HSE06 gives HoTl3Se3 (P21/m, No. 11) (remark: 4f levels left out) a computed E_g of 1.22 eV.
r²SCAN gives Rb4B9S9 (P-1, No. 2) a density of 2.43 g/cc, a formation energy with respect to competing phases of -47 meV atom⁻¹ and a cohesive energy of 4.76 eV per atom.
the study of doping limits (r2SCAN+rVV10, against HSE06's band edges) predicts that ZnCu2SiTeS3 (Cm, No. 8) has an n-type Fermi-level pinning position below the conduction band edge of 1.23 eV, a p-type Fermi level limit above E_v of 0.04 eV and a doping limit (lesser of n-type and p-type) of 0.04 eV.
r2SCAN+rVV10 predicts that the (301) surface plane of AgPN2 (I-42d, No. 122) (remark: may be polar) has a surface energy of 2.01 J m⁻².
r2SCAN+rVV10 predicts that InVCl3 (R-3) has an E_form of -1.42 eV per atom.
r²SCAN gives Ga3NiY (Pnma, No. 62) a volume per atom of 17.1 A^3/atom.
HSE06 predicts that MnRb2F8 (Pnma, No. 62) has a computed E_g of 2.10 eV.
r2SCAN+rVV10 gives Sn4Zn4Sr3 (Immm, No. 71) a density of 5.80 g/cc, a formation energy with respect to competing phases of 20 meV atom⁻¹, a cohesive energy of 2.92 eV per atom and a density of states at the Fermi level of 0.27 per eV per atom.
Measurements on WSrO4 (I41/a) find a bulk modulus of 63 GPa (scheelite, powder, ADXRD in diamond-anvil cell). r2SCAN+U predicts that scheelite WSrO4 has a bulk elastic modulus of 74 GPa.
r2SCAN+rVV10 predicts that lisiguangite (PtCuBiS3) has a computed E_g of 0.67 eV.
r²SCAN predicts that NiBa2Si3 (P-62m, No. 189) has an E_form of -0.55 eV per atom.
r²SCAN predicts that the (100) surface plane of CuGe2As3 (Cc, No. 9) has a surface energy of 0.74 J m⁻².
the study of adsorption in HSE06+D4 (starting from r2SCAN+rVV10's structures) gives the (001) surface plane of PtCuSbS2 (Pnma, No. 62) (slab: large) a CO adsorption energy (HSE06+D4) of -0.77 eV.
r2SCAN+rVV10 predicts that ordered Mg0.6Cd0.4Te (R3m, No. 160) has a net spin moment of 0.00 Bohr magnetons per atom.
revTPSS predicts that IrSi64 (R-3m, No. 166) has a volume per atom of 19.9 A^3/atom.
the study of a defect (r2SCAN+rVV10, against HSE06's band edges, with one trapped carrier's self-interaction removed) gives a copper-on-zinc substitution in ordered Cd0.2Zn0.8Te (P3m1, No. 156) a defect formation enthalpy at mid-gap E_F under the growth conditions most favourable to the defect of -0.28 eV.
r²SCAN gives Be17Nb2 (R-3m, No. 166) an electron mean free path–resistivity product λρ_0 of 15.3 10⁻¹⁶ Ω m², a best-axis resistivity scaling figure of merit ρ_0 × λ of 14.2 10⁻¹⁶ Ω m², a product of bulk resistivity and mean free path along the least favourable axis of 15.9 10⁻¹⁶ Ω m² and a spin polarization of the current (negative for minority spin) of 0.00 %.
a fit to the RPA's screening (on r2SCAN's bands) gives SnBaLi2S4 (I-42m, No. 121) an inverse screening length μ of 1.21 Å⁻¹.
HSE06 with spin-orbit coupling where it matters, averaged at 300 K, over all directions gives Cd3BeSe4 (P-43m) a direction-averaged hole mass from HSE06 of 1.18 mₑ.
r²SCAN gives W in dilute solid solution in Hf5ScN5 (C2/m, No. 12) a tungsten heat of solution of 1.73 eV, a ΔH_sol(W) at saturation of 1.79 eV and a change in crystal volume on incorporating a single tungsten impurity of -5.2 Å^3.
HSE06 predicts that Pr2GeP (Cmcm, No. 63) has a density of 6.10 g/cc and a formation energy with respect to competing phases of -5 meV atom⁻¹.
r2SCAN+rVV10 gives ErCuS2 (Pnma) (remark: 4f moments left out) a net spin moment of 0.00 Bohr magnetons per atom.
r²SCAN gives the (11-1) surface of LiCu2As2 (C2/m) (remark: perhaps lowered by a distortion) a surface energy of 0.48 J m⁻².
r²SCAN predicts that Ga3Fe14Y2C2 (C2/m, No. 12) has a density of 7.17 g/cc, a formation energy with respect to competing phases of 88 meV atom⁻¹, a cohesive energy of 4.74 eV per atom and a density of states at the Fermi level of 0.51 per eV per atom.